Compound; Space group; Method; Static dielectric constant; measured
NdP₅; P2₁/m; DFT-r2SCAN; 13.5; -
LiMgAlF6; P321; DFT-r2SCAN; 5.6; -
potassium bromate; R3m; DFT-r2SCAN; 6.3; static permittivity = 7.3 (295 K, dielectric measurement at 2 MHz)
SrMo₂O₁₆P₄; P2₁/c; r2SCAN+U and HSE06; 8.6; -
fergusonite ytterbium niobate; -; r2SCAN and HSE06; 19.2; -
Fe₄MnZnO₈; F-43m; r2SCAN+U and HSE06; 15.7; -
3R-silver aluminate; -; DFT-r2SCAN; 10.0; -
GeSbSe; C2/m; r2SCAN and r2SCAN+rVV10; 15.0; -